DFT results

crystal; symmetry; case; method; calculated Eg [eV]; measured
Ag2NiGeO4; Pmm2, orthorhombic; biaxial ε∥ = -2%, (001) plane; GGA-PBEsol; 0.00; -
YIn3; Fm-3m; at 3 GPa; r²SCAN; 0.00; YIn3 (Pm-3m) at ambient pressure: band gap 0 eV (a metal, no gap)
GeC; F-43m, cubic; using the SiC cell parameters; HSE06; 2.58; -
Ga4Br7; R-3m, rhombohedral; (0001) plane strained biaxially by +1.5%, remaining dimensions unchanged; HSE06@PBE; 2.81; -
Cd3ZnS2Se2; Pm, monoclinic; biaxial ε∥ = -2.4%, (001) plane; HSE06@PBE; 1.75; -
Al3PAs2; Cmc21, orthorhombic; -; GW (G0W0@PBE); 2.47; -
SnGe2Si3N8; C2, monoclinic; -; HSE06@PBE; 3.77; -
InGa2Al3Sb6; Cm; -; B3LYP; 1.40; -